Cd3Ga3Bi3SeS2 in Cm; SevenNet-0 (machine-learned potential); min. optical phonon freq. at Γ (imag. as negative) 30.26 cm-1
ZnTe in P6422, -1.2% biaxial strain in the (11-20) plane; r2SCAN meta-GGA; calculated Eg^dir 0.970 eV [experiment: unstrained ZnTe (F-43m): band gap = 2.26 eV]